With DFT-PBEsol, we obtain for In2HgSrGe (I4mm) (-2.4% biaxial strain in the (110) plane) an atomic volume of 25.4 Å³ per atom. With MACE-MPA-0 (machine-learned potential), we obtain for CdPtV6 (Pm-3) an atomic volume of 14.6 Å³ per atom. Calculations on ZnCdTe2 (Pmn21) with DFT-PBEsol yield an atomic volume of 30.9 Å³ per atom. Calculations on PdPt (Pmmn) with DFT (LDA) yield an atomic volume of 14.4 Å³ per atom. Calculations on fluorite-type LuH2 (Fm-3m) with AM05 yield an atomic volume of 10.2 Å³ per atom. Experiment gives it a volume of 10.62 Å³/atom (diffraction). With DFT (r2SCAN), we obtain for Ga2Co2Ge (P-3m1) an atomic volume of 13.3 Å³ per atom. Calculations on Ca2H2BrI (P4mm) with DFT (r2SCAN) yield an atomic volume of 22.3 Å³ per atom. Calculations on Pb4GeSe3Te2 (R3m) with DFT-PBEsol yield an atomic volume of 28.8 Å³ per atom. Calculations on Bi2Sc3S (Immm) with DFT (r2SCAN) yield an atomic volume of 23.9 Å³ per atom. Calculations on CsKLi2Te2 (P-3m1) with DFT-PBEsol yield an atomic volume of 32.2 Å³ per atom. With DFT (LDA), we obtain for Hf4PbSiAs6 (I-42m) an atomic volume of 18.7 Å³ per atom. With hybrid DFT (HSE06), we obtain for MoNbTi6C4 (R3m) an atomic volume of 12.9 Å³ per atom. Calculations on GeSiO4 (P21/c) with DFT (r2SCAN) yield an atomic volume of 8.5 Å³ per atom. Calculations on InAl3P2As2 (Cm) with PET-OMAD-S (machine-learned potential) yield an atomic volume of 22.8 Å³ per atom. With DFT-PBEsol, we obtain for Al2CdS4 (I4/m) an atomic volume of 22.1 Å³ per atom. In experiments on Al2CdS4 (I-4), the volume is 22.82 Å³/atom (diffraction). Calculations on Co2AgAl3 (P4/mmm) with DFT-PBEsol yield an atomic volume of 12.8 Å³ per atom. With optB88-vdW, we obtain for Mo5Hf (P4/mmm) an atomic volume of 16.5 Å³ per atom. With optB88-vdW, we obtain for TaYSb (P4/nmm) an atomic volume of 23.2 Å³ per atom. Calculations on AlGa7S8 (P3m1) (-0.5% uniaxial strain along [11-20]) with r²SCAN+D3(BJ) yield an atomic volume of 21.5 Å³ per atom. Calculations on GaIrMg (I4mm) (-1% biaxial strain in the (001) plane) with DFT-PBEsol yield an atomic volume of 14.9 Å³ per atom. With DFT (r2SCAN), we obtain for Al4Cu2Ir (Cmmm) an atomic volume of 14.3 Å³ per atom. With DFT (r2SCAN), we obtain for anti-CdI2-type Ti2O (-1% uniaxial strain along [1-100]) an atomic volume of 12.0 Å³ per atom. With DFT (r2SCAN), we obtain for Ga4InP2As3 (I-4m2) an atomic volume of 22.8 Å³ per atom. With PET-MAD-S 1.6 (machine-learned potential), we obtain for SnFr2Cl4 (I4/mmm) an atomic volume of 38.4 Å³ per atom.